Q: What does r2SCAN give for Mg2Zr2C (P-3m1)?
A: The shear modulus μ is 44 GPa and the modulus of elasticity is 110 GPa.

Task: estimate the r2SCAN result for La2Ir2In (P4/mbm).
Answer: shear modulus μ 30 GPa and modulus of elasticity 81 GPa

Task: estimate the r2SCAN result for cubic NaTaO3 (Pm-3m).
Answer: shear modulus μ 121.8 GPa and modulus of elasticity 307 GPa

Task: estimate the PBE result for PrSiB3 (I-4m2).
Answer: shear modulus μ 84 GPa and modulus of elasticity 209 GPa

Q: What does r2SCAN give for Co3NiB2 (Fmm2)?
A: The shear modulus μ is 133.5 GPa and the modulus of elasticity is 343 GPa.

Task: estimate the r2SCAN result for EuAgSb (P6_3/mmc).
Answer: shear modulus μ 31 GPa and modulus of elasticity 76 GPa
When it is measured, the shear modulus is 30.4 GPa (hexagonal, Ag site fully occupied, ceramic, ultrasonic sound velocities) and the Young's modulus is 75.5 GPa (hexagonal, Ag site fully occupied, ceramic, ultrasonic sound velocities).

Task: estimate the r2SCAN result for Ba2Ce2Mg2N5 (P-3m1).
Answer: shear modulus μ 56 GPa and modulus of elasticity 143 GPa

Task: estimate the PBE result for VNiB2 (Pmma).
Answer: shear modulus μ 137 GPa and modulus of elasticity 349 GPa

Q: What does PBE give for Re4Pt5Pb (Cmmm)?
A: The shear modulus μ is 61 GPa and the modulus of elasticity is 168 GPa.

Task: estimate the r2SCAN result for EuSiN2 (P21/c).
Answer: shear modulus μ 38 GPa and modulus of elasticity 101 GPa

Q: What does r2SCAN give for ScAu4Sn4 (P3m1)?
A: The shear modulus μ is 17 GPa and the modulus of elasticity is 48 GPa.

Task: estimate the r2SCAN+rVV10 result for CsSiIO6 (P312).
Answer: shear modulus μ 35 GPa and modulus of elasticity 91 GPa

Q: What does r2SCAN give for Cr3AlB2 (Pmmm)?
A: The shear modulus μ is 172 GPa and the modulus of elasticity is 396 GPa.

Task: estimate the r2SCAN result for Ca2Pt2Zn (Immm).
Answer: shear modulus μ 37 GPa and modulus of elasticity 98 GPa

Q: What does PBE give for ReBe2 (Fd-3m)?
A: The shear modulus μ is 167 GPa and the modulus of elasticity is 408 GPa.

Task: estimate the r2SCAN result for zircon-type YAsO4.
Answer: shear modulus μ 60 GPa and modulus of elasticity 156 GPa

Task: estimate the r2SCAN result for LiTi3O2N2 (C2/m).
Answer: shear modulus μ 159 GPa and modulus of elasticity 387 GPa

Q: What does PBE give for LaIrCuGe2 (P4/nmm)?
A: The shear modulus μ is 41 GPa and the modulus of elasticity is 109 GPa.

Task: estimate the r2SCAN result for Ti2MoN3 (P-62m).
Answer: shear modulus μ 187 GPa and modulus of elasticity 467 GPa

Q: What does r2SCAN give for YbCu2O2 (I41/amd)?
A: The shear modulus μ is 26 GPa and the modulus of elasticity is 71 GPa.

Q: What does PBE give for ScCuGa (Pnma)?
A: The shear modulus μ is 54.3 GPa and the modulus of elasticity is 137 GPa.

Q: What does r2SCAN give for Al2SiCN2 (Cmc2_1)?
A: The shear modulus μ is 148 GPa and the modulus of elasticity is 360 GPa.

Task: estimate the r2SCAN+rVV10 result for RbK3Pt2C4 (P-3m1).
Answer: shear modulus μ 19 GPa and modulus of elasticity 50 GPa

Q: What does r2SCAN give for LaAl2Ge2 (P-3m1)?
A: The shear modulus μ is 39 GPa and the modulus of elasticity is 100 GPa.